Calculated properties

cubic perovskite cesium lead chloride, using the r2SCAN-rVV10 relaxed structure by QSGW => calculated least direct gap 4.58 eV
YNi2B2C [I4/mmm] by r²SCANh => formation energy -0.5 eV/atom
NaSb [P21/c, No. 14], using the r2SCAN-rVV10 relaxed structure by G₀W₀@HSE06 => calculated least direct gap 1.38 eV [expt.: band gap 0.8 eV (monoclinic, approximate)]
orthorhombic gadolinium aluminate, at the r2SCAN geometry by RPA => bulk modulus 202 GPa [expt.: bulk modulus 203 GPa]
YAG (Y3Al5O12) [Ia-3d] by B3LYP (remark: without LO-TO splitting) => highest zone-center phonon 857 cm-1 [expt.: highest zone-centre phonon 857 cm⁻¹ (garnet, powder, 300 K, Raman spectroscopy)]
niobium iron antimonide half-Heusler by r²SCANh => bulk modulus 188 GPa
pyrophanite (manganese titanate) [R-3, No. 148] by optB88-vdW (remark: without LO-TO splitting) => highest zone-center phonon 628 cm-1 [expt.: highest zone-centre phonon 684 cm⁻¹ (ilmenite, ceramic, 300 K, Raman spectroscopy)]
oldhamite (calcium sulfide) by RPBE => volume 24 Å³/atom [expt.: volume 23.03 Å³/atom (diffraction)]